Within DFT (PBE), BaCaMn2O6 (P4/mmm) (remark: not the ground state) is found to have a DOS at EF of 0.188 states/eV per atom, a spin polarization P close to the Fermi level of 99.82 % and a max. atomic spin moment ms of 2.390 Bohr magnetons.

Within DFT (PBE), ZrNbC2 (R-3m, #166) (ε = +1.5% along [0001], all other strain components zero) is found to have a DOS at EF of 0.345 states/eV per atom, a mean Fermi velocity ⟨vF⟩ of 6.575 10⁵ m/s, an energy relative to the unstrained structure of 3.800 meV/atom and a uniaxial stress (tension positive) of 7.146 GPa.

Within revPBE, WS3 (Pm-3m) is found to have a DOS at EF of 0.630 states/eV per atom.

Within DFT (r2SCAN), Ni2AgSn (Fm-3m) (+1.6% biaxial strain in the (111) plane) is found to have a DOS at EF of 0.545 states/eV per atom, a mean Fermi velocity ⟨vF⟩ of 6.487 10⁵ m/s, an energy relative to the unstrained structure of 6.104 meV/atom and an average in-plane stress (tensile positive) of 4.139 GPa.

Al3Sb (I4/mmm) was studied in PBE+D3(BJ), where its DOS at EF equals 0.469 states/eV per atom, its mean Fermi velocity ⟨vF⟩ equals 11.98 10⁵ m/s, its C11 equals 64.99 GPa, its C12 equals 77.71 GPa, its C13 equals 61.67 GPa and its C33 equals 59.58 GPa.

ScCd4 (I4/m, #87) (ε = -3% along [001], all other strain components zero) was studied in DFT (PBEsol), where its DOS at EF equals 0.537 states/eV per atom and its uniaxial stress (tension positive) equals -3.622 GPa.

CuZnInSb2 (Pmmm, #47) (P = 6 GPa) was studied in DFT-LDA (remark: doubtful), where its DOS at EF equals 0.398 states/eV per atom.

PdAuSb (P4/nmm) was studied in DFT (PBEsol), where its DOS at EF equals 0.487 states/eV per atom.

ScGe2GaTe5 (P3m1) was studied in rVV10, where its DOS at EF equals 0.438 states/eV per atom.

YGa2 (P6/mmm, #191) (cell parameters taken from LaGa2) was studied in DFT (PBEsol) (remark: doubtful), where its DOS at EF equals 0.421 states/eV per atom and its mean Fermi velocity ⟨vF⟩ equals 6.326 10⁵ m/s.

Within revPBE, MgNiTe2 (P-4m2) is found to have a DOS at EF of 0.915 states/eV per atom and a mean Fermi velocity ⟨vF⟩ of 3.420 10⁵ m/s.

Gd2Au2GaAs (P-6m2, #187) was studied in DFT (r2SCAN), where its DOS at EF equals 0.448 states/eV per atom and its max. atomic spin moment ms equals 7.099 Bohr magnetons.

Within PBE+U, ErTaC2 (R-3m) is found to have a DOS at EF of 0.157 states/eV per atom, a mean Fermi velocity ⟨vF⟩ of 5.600 10⁵ m/s, a spin polarization P close to the Fermi level of -1.30 % and a max. atomic spin moment ms of 2.982 Bohr magnetons.

nickel was studied in LAK, where its DOS at EF equals 1.118 states/eV per atom, its mean Fermi velocity ⟨vF⟩ equals 3.796 10⁵ m/s, its spin polarization P close to the Fermi level equals -77.31 % and its max. atomic spin moment ms equals 0.843 Bohr magnetons. When it is measured, the ordered moment is 0.6 μB (for Ni, reduced to saturation at 0 K).

Ti3Mo3SiGe2 (P-62m, #189) (cell parameters taken from Ti3Co3SiGe2) was studied in DFT (PBE), where its DOS at EF equals 1.007 states/eV per atom.

MnCoNi6 (P4/mmm, #123) (+1.6% biaxial strain parallel to (001), zero out-of-plane strain) was studied in AM05, where its DOS at EF equals 1.182 states/eV per atom, its spin polarization P close to the Fermi level equals -64.64 % and its max. atomic spin moment ms equals 3.157 Bohr magnetons.